Calculated properties

magnesium tantalum niobium oxide MgTaNbO6 (P-42_1m) | r2SCAN meta-GGA | formation energy: -3.0 eV/atom
Bi2Sb4TeSe8, sheet | DFT (PBE) (remark: doubtful: it includes the strain energy of another functional's geometry) | formation energy: -0.3 eV/atom
orthorhombic MgGeN2 (Pna21) | MACE-MPA-0 (machine-learned potential) | formation energy: -0.6 eV/atom
cesium lithium indium chloride Cs2LiInCl6 (Fm-3m) | DFT-LDA (remark: doubtful: it includes the strain energy of another functional's geometry) | formation energy: -1.9 eV/atom
ZrSnS2Se2 (P2/m) | r2SCAN+rVV10 (remark: doubtful: it includes the strain energy of another functional's geometry) | formation energy: -1.1 eV/atom
In2TeSe (C2/m), two-dimensional crystal, 1 layer | DFT-LDA (remark: doubtful: it includes the strain energy of another functional's geometry) | formation energy: -0.3 eV/atom
Ge3SiO8 (C2/m) | DFT (PBE) (remark: doubtful: it includes the strain energy of another functional's geometry) | formation energy: -1.8 eV/atom
Si6GeC5 (Cm) | DFT (PBEsol) | formation energy: 0.3 eV/atom
PdNi4 intermetallic (R-3m) | DFT (PBEsol) | formation energy: 0.1 eV/atom
BaSrTiRuO6 (P4mm) | MACE-MPA-0 (machine-learned potential) | formation energy: -2.6 eV/atom
titanium dioxide (P3_221) | SCAN (remark: doubtful: it includes the strain energy of another functional's geometry) | formation energy: -3.2 eV/atom [expt.: TiO2 (rutile, P42/mnm): formation enthalpy = -944 kJ/mol (298 K)]
cadmium tin antimonide CdSnSb2 (R3m) | DFT (PBEsol) | formation energy: 0.0 eV/atom
barium calcium tungsten oxide BaCaW2O8 (I-4) | DFT (PBEsol) | formation energy: -2.7 eV/atom
sodium lithium niobium oxide NaLiNb2O6 (R3) | SevenNet-0 (machine-learned potential) | formation energy: -2.5 eV/atom
iron scandium indium sulfide FeScInS4 (Imma) | MS2 (remark: doubtful: it includes the strain energy of another functional's geometry) | formation energy: -1.0 eV/atom
NaCd2Ga (F-43m) | MACE-MPA-0 (machine-learned potential) | formation energy: -0.1 eV/atom
HfZr2Ti3N6 (Cm) | PET-MAD-S 1.6 (machine-learned potential) | formation energy: -1.9 eV/atom
PbCdSe2 (R-3m) | PET-OMAD-S (machine-learned potential) | formation energy: -0.5 eV/atom
Nb4C5 (I4/m) | DFT (PBE) | formation energy: -0.1 eV/atom
ScGa2PO7 (Cm) | DFT-LDA | formation energy: -2.8 eV/atom
manganese iron tantalum oxide MnFeTa2O8 (Cm) | LAK (remark: doubtful: it includes the strain energy of another functional's geometry) | formation energy: -2.7 eV/atom
PdSe2 (Pa-3) | DFT (PBE) (remark: doubtful: it includes the strain energy of another functional's geometry) | formation energy: -0.2 eV/atom
HfZrMo3W (R3m) | DFT (PBE) | formation energy: -0.2 eV/atom
In4BrCl3 (Cm) | DFT (PBE) | formation energy: -0.8 eV/atom
Rb2LiAu3 intermetallic (P-3m1) | DFT (PBE) | formation energy: -0.3 eV/atom
Hf4Sn2SiGeO16 (P-4m2) | r2SCAN meta-GGA | formation energy: -2.8 eV/atom
lanthanum manganese arsenide LaMnAs (P4/nmm) | SevenNet-0 (machine-learned potential) | formation energy: -0.7 eV/atom
anti-CdCl2-type cesium oxide | DFT (PBE) (remark: doubtful: it includes the strain energy of another functional's geometry) | formation energy: -1.0 eV/atom [expt.: formation enthalpy = -345.9 kJ/mol (298 K, thermochemical tables)]
lithium osmate (R-3c) | DFT (PBEsol) | formation energy: -1.4 eV/atom
WMoS4 (C2/m), sheet, 1 layer | DFT (PBE) (remark: doubtful: it includes the strain energy of another functional's geometry) | formation energy: -0.9 eV/atom
Al5GaP2As4 (Cm) | DFT (PBEsol) | formation energy: -0.5 eV/atom
hafnium tantalum silicide HfTaSi2 (R-3m) | DFT (PBEsol) | formation energy: -0.4 eV/atom